Te16SeO47 (C2) / r2SCANh / net moment 0.00 μB per atom
cubic perovskite CoSrO3 (No. 221) / DFT (r2SCAN) / net moment 0.57 μB per atom [measured: saturation moment per atom = 0.5 μB (cubic perovskite)]
MgGa2TeSe3 (P1) / r2SCAN+rVV10 / net moment 0.00 μB per atom
AlGa2Se3 (No. 162) / r2SCAN+rVV10 / net moment 0.00 μB per atom